When HfZr$_{2}$Ti$_{3}$N$_{6}$ in C2/m is calculated with r2SCAN, the volume per atom is 11 Å3/atom.
When HfMoO$_{5}$ in Pmc2$_{1}$ is calculated with r2SCAN, the highest Γ-point phonon frequency of the simulation cell is 1022 cm⁻¹.
When the (11-20) surface of Cd2SSe in R3m (8.4 Å film) is calculated with PBE+D3(BJ), the ionisation energy is 5.9 eV.
When La$_{2}$PI$_{2}$ in P$\bar{3}$m1 is calculated with PET-MAD-S 1.6 (machine-learned potential) (remark: doubtful: it includes the strain energy of another functional's geometry), the E$_{f}$ is -1.9 eV per atom.
We ran PBE on the (10$\bar{1}$0) face of hexagonal lithium iodide (4.0 Å slab) and found that its E$_{vac}$ − E$_{CBM}$ is 1.9 eV. As measured, LiI (Fm-3m) has an electron affinity of 1.4 eV.
When a neutral Sb-on-As antisite (site 4 of 4) in Ga3Al2As4Sb in R3m (30-atom cell, from the pure elements) is calculated with r²SCAN+D3(BJ) (remark: doubtful: it includes the strain energy of another functional's geometry), the E$_{f}$ is 0.8 eV.
We ran LDA on the (100) surface of GaAl2P3 in I-4m2 (7.7 Å film) and found that its E$_{vac}$ − E$_{CBM}$ is 4.5 eV.
When the (010) face of titanium monosilicide in Cmmm (10.3 Å slab) is calculated with r2SCAN, the density of states within about 0.2 eV of the Fermi energy is 0.629 states/eV per atom.
We ran PBE on the (100) face of ordered CdS$_{0.2}$Se$_{0.8}$ in Imm2 (4.3 Å slab) and found that its theoretical electronic band gap is 1.9 eV.
We ran PBEsol on the (110) surface of Ti5Te2Se2 in C2/m (13.4 Å film) and found that its WF is 3.6 eV.
We ran LDA on a 2D sheet of Ge$_{4}$H and found that its ionisation energy is 4.3 eV.
We ran SCC-DFTB+LJ (tight binding) on the neutral point defect $\mathrm{V_{C}}$ (site 1 of 2) in graphite (carbon) in P6$_{3}$/mmc (48-atom simulation cell) (remark: doubtful: the moment doesn't fit the electron count, so bands are partly filled on this k-mesh) and found that its total spin magnetic moment of the cell is 2.142 μ_B and its largest on-site spin moment is 0.521 μ_B.
When the (110) surface of FeNiP4 in P2/m (5.0 Å film) is calculated with PBEsol (remark: doubtful), the density of states within about 0.2 eV of the Fermi energy is 0.415 states/eV per atom.
We ran PBEsol on the (010) surface of HfTa2ZrNbC5 in Imm2 (4.5 Å film) (remark: doubtful) and found that its density of states within about 0.2 eV of the Fermi energy is 0.285 states/eV per atom.
We ran PBEsol on silica in P1 and found that its lattice parameter a is 4.938 Å, its unit cell dimension b is 7.110 Å and its c-axis length is 7.119 Å.
We ran PBEsol on the (001) face of ordered Ge$_{0.5}$Si$_{0.5}$O$_{2}$ in P2$_{1}$/c (9.4 Å slab) and found that its E$_{vac}$ − E$_{CBM}$ is 4.6 eV.
We ran PBE on the (11$\bar{2}$0) face of hexagonal nickel(II) sulfide (6.8 Å slab) and found that its density of states within about 0.4 eV of the Fermi energy is 1.040 states/eV per atom.
We ran SevenNet-0 (machine-learned potential) on ordered In$_{0.25}$Ga$_{0.25}$Al$_{0.5}$N in Cm and found that its E$_{f}$ is -0.8 eV per atom.
When the (110) surface of TaNbC2 in P4/mmm (6.6 Å film) is calculated with LDA (remark: doubtful), the density of states within about 0.2 eV of the Fermi energy is 0.427 states/eV per atom.
When rock-salt titanium carbide is calculated with PBEsol, the VRH Poisson's ratio is 0.212, the polycrystalline longitudinal sound velocity is 10.21 km/s, the S-wave velocity of the polycrystalline material is 6.168 km/s and the Debye temperature (elastic) is 945.7 K. Measurements on it find a Poisson's ratio of 0.19 (face centered cubic), a longitudinal speed of sound of 10.09 km/s (ceramic, 96% dense, pulse-echo ultrasonic), a transverse speed of sound of 6.1 km/s (ceramic, 96% dense, pulse-echo ultrasonic) and a Debye temperature of 845 K (calorimetric).
When CsLaZnTe$_{3}$ in Cmcm is calculated with PBE, the lattice parameter a is 4.601 Å, the unit cell dimension b is 17.26 Å, the c-axis length is 12.25 Å, the density ρ is 4.916 g/cm3, the mean NN distance is 2.996 Å and the average nearest-neighbor distance around La (CN = 6) is 3.228 Å. In the lab, it shows a = 4.536, b = 16.62, c = 12.085 Å (153 K, diffraction, on the paper's own axes) and a density of 5.248 g/cm³ (orthorhombic, 153 K, calculated from X-ray cell).
When the (100) face of α-potassium bifluoride in I4/mcm (10.9 Å slab) is calculated with PET-OMAD-S (machine-learned potential), the surface energy σ is 0.2 J/m^2.
We ran LDA on the (100) face of Hf$_{3}$Ge$_{2}$ in P4/mbm (7.1 Å slab) and found that its WF is 4.2 eV.
When a sheet of MgFeClI3 is calculated with LAK, the largest on-site spin moment is 3.539 μ_B.
We ran r2SCAN on Ga$_{2}$Al$_{3}$InP$_{4}$As$_{2}$ in Cm (remark: doubtful) and found that its CBM effective mass is 0.36 m₀.
We ran RPBE on the (100) face of NaAlSi in P4/nmm (12.3 Å slab) (remark: doubtful: it includes the strain energy of another functional's geometry) and found that its surface energy σ is 0.5 J/m^2.
When the (11$\bar{2}$0) face of ordered In$_{0.5}$Ga$_{0.5}$P$_{0.5}$Sb$_{0.5}$ in R3m (8.4 Å slab) is calculated with PBEsol, the mean NN distance is 2.498 Å, the film thickness t from the outermost nuclear positions is 7.657 Å and the shortest interatomic distance is 2.367 Å.
When the (111) surface of PdAl2 in Fm-3m (10.3 Å film) is calculated with PBE, the WF is 4.2 eV.
When TaVCN in Cm is calculated with MACE-MPA-0 (machine-learned potential), the S-wave velocity of the polycrystalline material is 3.212 km/s and the Debye temperature (elastic) is 495.2 K.
When SnGeSi2O8 in C2 is calculated with rigid-ion Morse (force field) (remark: doubtful: the cell and its end members may not have kept one structure), the mixing energy relative to GeSiO$_{4}$ and SnSiO$_{4}$ in the F222 structure is 0.277 meV per atom.
We ran LDA on Bi substituting for Te in wurtzite ZnTe in P63mc (1 in 18) (remark: doubtful: it includes the strain energy of another functional's geometry) and found that its substitution energy is 2.0 eV.
We ran PBEsol on TiNi$_{5}$BSi$_{2}$ in Amm2 and found that its density ρ is 7.090 g/cm3, its mean NN distance is 2.202 Å, its lattice parameter a is 2.645 Å, its unit cell dimension b is 11.34 Å, its c-axis length is 6.374 Å and its average nearest-neighbor distance around Ti (CN = 2) is 2.268 Å.